{"compound": "SnNa2Si3O9", "space_group": "P6_3/m", "method": "HSE06", "calculated band gap Eg [eV]": 5.62}
{"compound": "orthorhombic perovskite SnCdO3", "experimental value": "band gap 3.0 eV (powder)", "method": "HSEsol", "calculated band gap Eg [eV]": 2.72}
{"compound": "GaB15Se16", "space_group": "Cm", "method": "HSE06", "calculated band gap Eg [eV]": 2.63}
{"compound": "In8Cu7TlS16", "space_group": "P1", "system": "NM calculation", "method": "r²SCANh", "calculated band gap Eg [eV]": 1.02}
{"compound": "6H-perovskite Ir2ZrBa3O9", "method": "r2SCAN", "remark": "without spin-orbit coupling", "calculated band gap Eg [eV]": 0.00}
{"compound": "CdAl4As4S", "space_group": "Cm", "method": "r2SCAN", "calculated band gap Eg [eV]": 0.91}
{"compound": "Ta5Os", "space_group": "C2/m", "method": "r2SCAN", "calculated band gap Eg [eV]": 0.00}
{"compound": "Ag2SiO3", "space_group": "P2_12_12_1", "method": "DD-RSH-CAM with spin-orbit coupling", "calculated band gap Eg [eV]": 3.13}
{"compound": "GaCd2CuS4", "space_group": "I-4", "method": "DD-r²SCANH with spin-orbit coupling", "calculated band gap Eg [eV]": 2.01}
{"compound": "Au2SbS2", "space_group": "C2/m", "method": "G0W0 with spin-orbit coupling", "calculated band gap Eg [eV]": 1.25}
{"compound": "marcasite LiO2", "space_group": "Pnnm", "method": "HSE06", "calculated band gap Eg [eV]": 2.25}
{"compound": "LuMoO4", "space_group": "P-1", "method": "HSE06", "calculated band gap Eg [eV]": 1.96}
{"compound": "InYTe3", "space_group": "R3m", "method": "HSE06", "calculated band gap Eg [eV]": 1.03}
{"compound": "ordered LaGa0.125Al0.875O3", "space_group": "Pm-3m", "method": "HSE06", "calculated band gap Eg [eV]": 4.85}
{"compound": "HfGe2O6", "space_group": "C2/c", "method": "HSE06", "calculated band gap Eg [eV]": 6.00}
{"compound": "Mg15ZnSn16O48", "space_group": "R3", "system": "start: r²SCAN", "method": "GW (G0W0@r²SCAN)", "calculated band gap Eg [eV]": 5.27}